HgCd₄S₂Se₃ (P1), neutral missing selenium atom (site 2 of 3), 30-atom cell, from the pure elements / hybrid DFT (HSE06) / E_form: 2.33 eV
Al₉Co₂Y₃ (Immm), neutral missing aluminum atom (10-fold site), 28-atom cell / DFT (PBEsol) / density of states N(E) averaged over approximately EF ± 0.4 eV: 0.513 states/eV per atom
ZrLaSbO₆ (P312), (112̄0) slab, 5.4 Å film / hybrid DFT (HSE06) / calculated bandgap: 4.34 eV
GeSi2 (Pmna), (001) surface, 11.0 Å film, hydrogen-capped / LAK / electron affinity (EA): 3.47 eV
BaAu2Ga2 (I4/mmm), neutral Ga-on-Au antisite, 25-atom cell, from the pure elements / DFT (r2SCAN) / E_form: 0.08 eV
La4AgGa (P4/mcc), Hf substituting for La, 1 in 16 / DFT (r2SCAN) / density of states N(E) averaged over approximately EF ± 0.4 eV: 1.182 states/eV per atom
Nb₂Cs₅S₄Cl₉ (Immm), tellurium-on-chlorine substitution (site 2 of 3), 1 in 18 / GW (G₀W₀@r2SCAN) (remark: doubtful) / calculated widest band gap in the vicinity of the Fermi level: 2.000 eV
Zn₅CdS₅Se (R3) / PBEsol+D3 / calculated widest band gap in the vicinity of the Fermi level: 1.888 eV / calculated energy gap between occupied and unoccupied states: 1.888 eV
vacancy-ordered double perovskite Cs₂TeBr₆ / DFT (PBEsol) / volume: 35.7 A^3/atom; vs expt.: volume = 35.85 Å³/atom (diffraction)
AlTi₄CNO (Imm2) / MACE-MPA-0 (machine-learned potential) / K0: 149 GPa
akimotoite (MgSiO₃) (R3̄), iridium-on-silicon substitution, 1 in 14 / hybrid DFT (HSE06) / calculated widest band gap in the vicinity of the Fermi level: 3.401 eV / calculated energy gap between occupied and unoccupied states: 1.877 eV / total magnetization of the cell: 1 Bohr magnetons / largest single-site spin moment (m_max): 0.732 Bohr magnetons; vs expt.: undoped MgSiO3 (enstatite, Pbca): band gap = 8.8 eV (300 K, normal-incidence specular reflectance)
Ga₂In₂PAs₃ (P3m1), neutral missing indium atom (next to 4 As), 32-atom cell, from the pure elements / PBEsol+D3(BJ) (remark: doubtful: it includes the strain energy of another functional's geometry) / E_form: 2.94 eV
ZrYSb (I4/mmm), gallium-on-antimony substitution, 1 in 10 / hybrid DFT (HSE06) (remark: doubtful: it includes the strain energy of another functional's geometry) / substitution energy: 1.46 eV
ZnBe₃Te₄ (P4̄3m), antimony-on-tellurium substitution, 1 in 32 / WC / calculated widest band gap in the vicinity of the Fermi level: 1.753 eV / calculated energy gap between occupied and unoccupied states: 0.000 eV
Zn₄Hg₂SeTe₅ (P3m1), neutral missing tellurium atom (site 3 of 5), 36-atom cell, from the pure elements / r2SCAN+D3(BJ) (remark: doubtful: the cell, or its vacuum, may be too small for this result) / E_form: 2.02 eV
Pd₃MgO₆ (Cmmm), lithium-on-magnesium substitution, 1 in 4 / optB86b-vdW (remark: doubtful: it includes the strain energy of another functional's geometry) / substitution energy: 2.95 eV
Pd2Ni6N (Fm-3m), (111) surface, 16.9 Å film / DFT (PBEsol) / surface energy per unit area: 2.01 J/m2
MoHfSb₄ (Cm), (010) slab, 5.4 Å film / hybrid DFT (HSE06) / calculated bandgap: 0.00 eV
Ag₂SiSTe₂ (Cmc2₁) / MS-B86bl / average electron effective mass: 0.14 m_e
Sn2HgS3 (I4/mmm) / DFT (r2SCAN) / unit-cell edge length a: 3.985 Å / lattice parameter c: 17.54 Å
CdSnGe2O6 (C2/c), (001) surface, 5.3 Å film / DFT (PBEsol) / surface energy per unit area: 0.40 J/m2
Ti2CrMnO8 (Cm) / DFT (r2SCAN) / average distance from Cr to its 5 nearest neighbors: 1.869 Å / average distance from Ti to its 5 nearest neighbors: 1.936 Å
Al₃Cu₇ (C2/m), (100) slab, 19.2 Å film / DFT (r2SCAN) / surface energy per unit area: 1.75 J/m2
InCuRhZr, (110)-oriented slab, about 9 Å thick, with Co for the outermost Cu / DFT (LDA) / density of states N(E) averaged over approximately EF ± 0.2 eV: 0.757 states/eV per atom
Hg₅BeTe₆ (Cm), (010) slab, 20.2 Å film / DFT (PBEsol) / surface energy per unit area: 0.16 J/m2
Hf5NbN6 (P-6m2), O substituting for N (site 3 of 3), 1 in 24 / DFT (r2SCAN) / substitution energy: -1.12 eV
ReUB₄ (Cmmm), (010) slab, 9.3 Å film / rVV10+SOC / density of states N(E) averaged over approximately EF ± 0.2 eV: 0.823 states/eV per atom
AlIn₂Mg₉ (P4/mmm), neutral magnesium-on-indium antisite defect, 48-atom cell, from the pure elements / MACE-MPA-0 (machine-learned potential) / E_form: 0.39 eV
ZnFe₈ (I4/mmm), (100) slab, 8.4 Å film / DFT (PBEsol) / vacuum work function: 4.21 eV
ZrPd5As (P4/mmm), neutral Zr vacancy, 28-atom cell, from the pure elements / r2SCAN+D3(BJ) / E_form: 3.48 eV
GaIrRuCr, (110)-oriented slab, about 10 Å thick, with Mo for the outermost Cr / optB88-vdW / vacuum work function: 4.73 eV
Pt₄Zr₄SiGe₃ (Pm) / DFT (PBEsol) / formation energy from the elements: -1.11 eV atom⁻¹